Computed values

Q: What does r2SCAN+rVV10 give for a neutral H interstitial in Cd<sub>4</sub>HgZnTe<sub>6</sub> (cadmium mercury zinc telluride) (Cm, #8) (36-atom host supercell, chemical potentials taken from the elemental phases) (remark: doubtful: it includes the strain energy of another functional's geometry)?
A: The formation enthalpy is 1.56 eV.

Q: What does r2SCAN give for a Sn substitutional on B (site 2 of 2) in Al<sub>4</sub>B<sub>3</sub>As<sub>7</sub> (Imm2, #44) (on 1 of 6 sublattice sites)?
A: The a is 3.848 angstrom, the cell length b is 26.50 angstrom, the unit cell dimension c is 5.423 angstrom, the avg. dopant–NN distance (4 neighbors) is 2.627 angstrom and the relative variation of the volume per atom is 5.732 %.

Q: What does PBEsol give for intermetallic V<sub>2</sub>RhPt<sub>3</sub> (110) (Pmm2, #25) (6.6 Å thick film)?
A: The electronic density of states near the Fermi level (within about 0.2 eV) is 1.090 states/eV per atom.

Q: What does r2SCAN give for La<sub>2</sub>SnO<sub>5</sub> (lanthanum tin oxide) (Pbam, #55)?
A: The volume is 13.6 A^3/atom.

Task: estimate the HSE06 result for Nb substituting for Ti (site 1 of 2) in Ti3Sn (I4/mmm) (1 in 27).
Answer: electronic density of states near the Fermi level (within about 0.4 eV) 0.750 states/eV per atom

Q: What does vdW-DF-cx give for rhombohedral chromium(III) chloride?
A: The maximum atom-resolved spin moment is 2.955 Bohr magnetons.
Experiment gives CrCl3 (R-3) an ordered moment of 2.86 μB (for Cr, at 5.5 K, by neutron diffraction, on a single crystal).

Q: What does DD-RSH-CAM give for a neutral missing Rb atom (11-fold site) in Rb<sub>4</sub>CuSi<sub>2</sub>O<sub>7</sub> (P-1, #2) (28-atom simulation cell) (remark: doubtful: the run may have ended in a false, metastable or unconverged electronic or spin state)?
A: The calculated largest gap near E<sub>F</sub> is 4.538 eV and the calculated electronic gap between occupied and empty levels is 0.000 eV.

Q: What does LDA give for intermetallic Ti<sub>5</sub>MoCu<sub>2</sub> (100) (I4/mmm, #139) (11.1 Å thick film)?
A: The electronic density of states near the Fermi level (within about 0.2 eV) is 1.498 states/eV per atom.

Task: estimate the r2SCAN+D3(BJ) result for Ca<sub>2</sub>In<sub>2</sub>S<sub>5</sub> (calcium indium sulfide) (P-3m1, #164).
Answer: m<sub>e</sub>* 0.23 m₀

Task: estimate the r2SCAN result for a thin film exposing the (110) face of intermetallic TaPd<sub>2</sub>Zn (thickness ~8 Å, Pt replacing the outermost Pd atoms).
Answer: electronic density of states near the Fermi level (within about 0.2 eV) 0.696 states/eV per atom

Q: What does PET-OMat-S (machine-learned potential) give for a Co substitutional on Ta in beta-ditantalum nitride (on 1 of 18 sublattice sites)?
A: The substitution energy E<sub>sub</sub> is 2.38 eV.

Task: estimate the HSE12s result for a (10-10) film of Rb2O (about 14 Å thick, with Cs for the outermost Rb).
Answer: valence band maximum below the vacuum level 2.39 eV